C11Si in Cm, no. 8 by HSE06 → calculated direct gap Eg,dir 3.574 eV
TaTe4V in P2/m, no. 10, at the lattice parameters of VPtTe4 by PBEsol → near-Fermi-level density of states (DOS, window half-width ≈ 0.2 eV) 0.672 states/eV per atom, degree of spin polarisation around EF 43.31 %, maximum site-projected spin moment 1.729 Bohr magnetons
CeOPRu in P4/nmm, no. 129, pressurized to 15 GPa by LDA → volume per atom 13.9 Å³ per atom
Al3PtRu4Ti2 in R3m, no. 160 by PET-OMat-S (machine-learned potential) → modulus of rigidity (Hill average) 107.6 GPa, Hill-averaged Young's modulus 274.5 GPa, elastic constant C11 344.0 GPa, elastic constant C12 132.9 GPa, elastic constant C13 136.1 GPa, elastic constant C33 337.6 GPa
Al2As5Ga2In in Cm, no. 8, uniaxially strained by +2% along [010], zero transverse strain by PBEsol → calculated direct gap Eg,dir 0.412 eV
Hf3NbN4 in C2/c by PBE → near-Fermi-level density of states (DOS, window half-width ≈ 0.4 eV) 0.317 states/eV per atom, energy relative to the C2/m ordering with 42% unlike pairs 3.969 meV atom⁻¹
In3Al3As2Sb4 in Cm by PBE → formation energy per atom -0.15 eV atom⁻¹
MgSiO3 in Pbcn by LDA → lattice parameter a 9.194 Å, unit-cell parameter b 8.621 Å, unit-cell parameter c 5.276 Å, density ρ 3.189 g cm⁻³, ⟨dNN⟩ 1.688 Å, minimum nearest-neighbour distance for Mg 1.983 Å [experimental value: a = 9.25, b = 8.74, c = 5.32 Å (diffraction, on the paper's own axes), density = 3.101 g/cm³ (protoenstatite, X-ray density)]
Ti2NbN3 in I4/mmm, +0.75% biaxial strain in the (001) plane by PBEsol → volume per atom 9.9 Å³ per atom
Pb3ZrTi2O9 in Cmmm, at 8 GPa by MACE-MPA-0 (machine-learned potential) → volume per atom 12.8 Å³ per atom
Fe5Ni3Pt2 in P4/mmm, no. 123 by r²SCAN → calculated E_gap 0.00 eV
GeO8Si2Sn in Imm2, no. 44, (010) in-plane biaxial strain of -1% by SevenNet-0 (machine-learned potential) → volume per atom 9.4 Å³ per atom